tetragonal intermetallic Rh$_2$VIn (space group P4/mmm, no. 123) by DFT (r2SCAN) -> calculated band gap 0.0 eV
tetragonal intermetallic BaAgSn$_3$ (space group I4mm, no. 107) by DFT (r2SCAN) -> shear modulus 19.5 GPa, Young's modulus 51.6 GPa, Poisson ratio 0.33, density 6.88 g/cm³, hydrostatic bulk modulus 49.2 GPa, universal anisotropy index 0.62
hexagonal Tl$_3$AsO$_4$ (thallium(I) arsenate) (space group P6$_3$, no. 173) by DFT (r2SCAN) -> distance to the next valence band 0.02 eV
cubic La2O3 (space group Ia-3) by DFT (r2SCAN) -> field gradient Vzz (O) -0.95 ×10²¹ V/m², field gradient's asymmetry (O) 0.85, quadrupole coupling size (O) 0.590 MHz, highest NQR line (O) 0.160 MHz
rhombohedral tantalum vanadium molybdenum oxide (TaV$_2$MoO$_6$) (space group R3, no. 146) by DFT (r2SCAN) -> mean spins with what they induce (Mo) 2.39 μB
tetragonal intermetallic Ca$_2$Cu$_3$Ga$_5$ (space group P$\bar{4}$m2, no. 115) by DFT (r2SCAN) -> resistivity times mean free path along worst axis 46.7 ×10⁻¹⁶ Ω m²
orthorhombic As$_2$Hg$_4$O$_7$ (space group Pnma, no. 62) by r2SCAN shifted to the HSE06 gap -> refractive index at long wavelengths 2.14, electronic permittivity 4.57, refractive index at 589 nm 2.26, birefringence at long wavelengths 0.114, birefringence at 589 nm 0.160, onset of direct absorption at 1 per μm 2.56 eV
monoclinic C$_2$Cl$_{10}$KLa$_5$ (space group P2$_1$/c, no. 14) by r2SCAN+rVV10 -> mean electron mass 24.00 m_e
tetragonal yttrium iron silver carbide (Y$_2$FeAgC) (space group P4/mmm, no. 123) by DFT (r2SCAN) -> permittivity at 633 nm (ε1) 4.6, permittivity at 633 nm (ε2) 15
Sr3Ge2Si2 (space group Immm) by DFT (r2SCAN) -> absorption of a small sphere in water (400 to 700 nm) 9.9 μm²/μm³, absorption of a small sphere in water (700 to 1350 nm) 13 μm²/μm³
cubic intermetallic La$_5$Rh$_3$In$_2$ (space group I2$_1$3, no. 199) by DFT (r2SCAN) -> electrons per atom (filled shells, In 5s) 1.2, band centre from the Fermi level (filled shells, In 5s) -5.80 eV, electrons per atom (filled shells, In 5p) 2.1, band centre from the Fermi level (filled shells, In 5p) -1.98 eV
BaS3 (space group P-421m) by r2SCAN with spin–orbit coupling -> r2SCAN gap with the coupling 1.76 eV; vs measured: BaS3 (P-421m): optical gap 2.6 eV (give or take 0.1, at room temperature, from a Tauc plot of transmittance, on a polycrystalline film)
InTiVI6 (space group C2) by r2SCAN+U+rVV10 shifted to the HSE06 gap -> calculated onset above band gap 0.25 eV, onset of direct absorption at 10 per μm 1.87 eV, direct absorption at 589 nm 8.6 per μm, efficiency of an ideal solar cell 0.5 μm thick by direct absorption 24.7 %
MgIn2Se4 (space group P-42m) by r2SCAN+rVV10 -> energy above hull 13 meV/atom, cohesive energy 3.46 eV/atom, density 4.81 g/cm³
GdCu3Mn4O12 (space group Im-3) by r2SCAN+U -> unscreened plasma energy of free electrons 2.07 eV, lowest plasmon 9.33 eV, sunlight absorbed by an opaque piece 75 %, daylight through a 10 nm film 69 %, mean interband ε2 from 800 to 2500 nm 1.9
tetragonal intermetallic Hf$_4$CoAu (space group P4/mmm, no. 123) by DFT (r2SCAN) -> plasma frequency 3.36 eV, rms Fermi velocity 3.42 ×10⁵ m/s, resistivity times mean free path 19.3 ×10⁻¹⁶ Ω m², lowest plasma frequency 1.62 eV, highest plasma frequency 3.95 eV, resistivity times mean free path along best axis 14.0 ×10⁻¹⁶ Ω m²